Calculated properties

| compound | system | method | V/N [Å³/atom] | experimental value |
|---|---|---|---|---|
| sphalerite (SZn) | [111] axis strained uniaxially by +1.6% | PET-OMat-S (machine-learned potential) | 20.4 | unstrained SZn (F-43m): volume = 19.84 Å³/atom (diffraction) |